Simulation summary

When Rb2KFeF5 in Pmm2, No. 25 is calculated with HSE06, the V/N is 19 Å^3/atom.
We ran r2SCAN on VMoN2 in P63/mmc, No. 194 and found that its V/N is 9 Å^3/atom.
When LaSmAl in Pnma is calculated with r2SCAN, the V/N is 30 Å^3/atom.
We ran r2SCAN+rVV10 on Pr2TlSb4 in P-4m2 and found that its V/N is 31 Å^3/atom.
When YNi2Ge3 in I4/mmm, No. 139 is calculated with r2SCAN, the V/N is 16 Å^3/atom.
When ZrMoI7 in C2/m, No. 12 is calculated with r2SCAN+rVV10, the V/N is 40 Å^3/atom.
We ran HSE06 on LiZnBO3 in P1 and found that its V/N is 10 Å^3/atom.
When GdPt3B in P4mm, No. 99 is calculated with r2SCAN, the V/N is 16 Å^3/atom.
We ran r2SCAN on CsBeAuS2 in Cmme, No. 67 and found that its V/N is 24 Å^3/atom.
When AgBiCdO4 in P2/m, No. 10 (no spin) is calculated with r2SCAN+rVV10, the V/N is 16 Å^3/atom.
We ran HSEsol on Li5Te2Br in P3m1 and found that its V/N is 23 Å^3/atom.
When CaGd2H6 in I4/mmm is calculated with r2SCAN, the V/N is 13 Å^3/atom.
We ran HSEsol on Cs2PdI2Cl4 in I4/mmm, No. 139 and found that its V/N is 32 Å^3/atom. When it is measured, the volume is 33.15 Å³/atom (diffraction).
We ran r2SCAN+rVV10 on PbBiO2Br in P4/nmm, No. 129 and found that its V/N is 21 Å^3/atom.
We ran r2SCAN on Lu2ThO4F2 in P-3m1, No. 164 and found that its V/N is 13 Å^3/atom.
When MgZr3Nb6 in P4/mmm, No. 123 is calculated with r2SCAN, the V/N is 20 Å^3/atom.